Simulation summary

We ran HSE06 on tetragonal SrCu2O2 (I4_1/amd, tetragonal) (on the r2SCAN structure) and found that its theoretical VBM–CBM gap is 3.17 eV. As measured, it has a band gap of 3.3 eV.
When tetragonal Li2EuGeS4 (I-42m, tetragonal) is calculated with vdW-DF2, the theoretical VBM–CBM gap is 0.00 eV. In the lab, Li2EuGeS4 (I-42m) shows a band gap of 2.54 eV (tetragonal).
We ran HSEsol on antifluorite sodium selenide (Fm-3m, cubic) and found that its theoretical VBM–CBM gap is 2.94 eV.
When orthorhombic BaHgS2 (Pmc2_1, orthorhombic) (on the r2SCAN+rVV10 structure) is calculated with evGW0, the theoretical VBM–CBM gap is 2.37 eV.